Simulation summary

1. Mg2CdC3N6 (#12): DFT-PBEsol V/N 11.5 Å³ per atom
2. TaNbTe8 (#89): DFT-PBEsol V/N 28.6 Å³ per atom
3. In4GaBAl2Sb8 (#8): DFT-PBE V/N 31.6 Å³ per atom
4. BN (P-6m2): rev-vdW-DF2 V/N 8.9 Å³ per atom; vs experiment: BN (F-43m): volume 5.91 Å³/atom (diffraction)
5. CoCu (P-6m2): DFT-PBE V/N 11.6 Å³ per atom
6. GeBi2Te4 (R3m): rev-vdW-DF2 V/N 32.6 Å³ per atom; vs experiment: GeBi2Te4 (R-3m): volume 29.61 Å³/atom (diffraction)
7. CsHgBr3 (P63/mmc): PET-MAD-S 1.6 (machine-learned potential) V/N 36.1 Å³ per atom; vs experiment: CsHgBr3 (P32): volume 37.04 Å³/atom (296 K, diffraction)
8. hexagonal close-packed strontium: PET-OMat-S (machine-learned potential) V/N 54.8 Å³ per atom; vs experiment: Sr (Fm-3m): volume 56.32 Å³/atom (diffraction)
9. GaAlO3 (R3c): PET-OMAD-S (machine-learned potential) V/N 9.1 Å³ per atom
10. oP10-chromium tetraboride: PET-OMat-S (machine-learned potential) V/N 7.4 Å³ per atom; vs experiment: CrB4 (Immm): volume 7.48 Å³/atom (293 K, diffraction)
11. CoB (cobalt monoboride) (#62): MACE-MPA-0 (machine-learned potential) V/N 7.8 Å³ per atom; vs experiment: volume 7.86 Å³/atom (diffraction)
12. NbMoS2Se2 (Pm): r2SCAN+D3(BJ) V/N 20.0 Å³ per atom
13. In2Ga2SbP3 (#35): WC V/N 24.8 Å³ per atom
14. Zn (Fm-3m): MACE-MPA-0 (machine-learned potential) V/N 15.0 Å³ per atom; vs experiment: Zn (P63/mmc): volume 15.21 Å³/atom (diffraction)
15. In2AlGaAs3Sb (#6): DFT (LDA) V/N 26.3 Å³ per atom
16. InAlO3 (Cm): revPBE V/N 11.8 Å³ per atom
17. WMo2S3Se3 (#8): PET-OMAD-S+D3(BJ) (machine-learned potential) V/N 17.6 Å³ per atom
18. Zr2GeSi3 (#5): DFT-PBEsol V/N 16.5 Å³ per atom
19. ZnCd3O4 (#221): DFT-PBEsol V/N 12.2 Å³ per atom
20. Bi4SSe5 (#6): PET-OMat-S+D3(BJ) (machine-learned potential) V/N 27.9 Å³ per atom
21. rhombohedral BaTiO3 (R3m): SevenNet-0+D3(BJ) (machine-learned potential) V/N 13.1 Å³ per atom; vs experiment: volume 12.84 Å³/atom (diffraction)
22. SnTe (tin monotelluride) (#166): rev-vdW-DF2 V/N 33.6 Å³ per atom; vs experiment: SnTe (Fm-3m): volume 31.45 Å³/atom (diffraction)
23. BiSbS3 (#160): DFT (LDA) V/N 23.6 Å³ per atom
24. Sc3BTl (#221): PET-OMat-S (machine-learned potential) V/N 20.7 Å³ per atom; vs experiment: volume 18.47 Å³/atom (diffraction)
25. Au2AlGa3 (#224): SevenNet-l3i5 (machine-learned potential) V/N 19.6 Å³ per atom
26. B1 cesium hydride: DFT-PBE V/N 33.9 Å³ per atom; vs experiment: volume 32.40 Å³/atom (diffraction)
27. RuNiSi4 (#12): PET-OMat-S (machine-learned potential) V/N 14.0 Å³ per atom
28. Ti2TaRu3 (#65): DFT-PBEsol V/N 14.6 Å³ per atom
29. Ti3CoPd2Ge3 (Amm2): PET-OMat-S (machine-learned potential) V/N 15.2 Å³ per atom
30. LaYRu6Si4 (P6/mmm): PET-MAD-S 1.6 (machine-learned potential) V/N 16.3 Å³ per atom
31. NaAsF6 (sodium hexafluoroarsenate) (#225): PBEsol+D3 V/N 16.8 Å³ per atom
32. WMoSi4 (#12): DFT-PBE V/N 13.6 Å³ per atom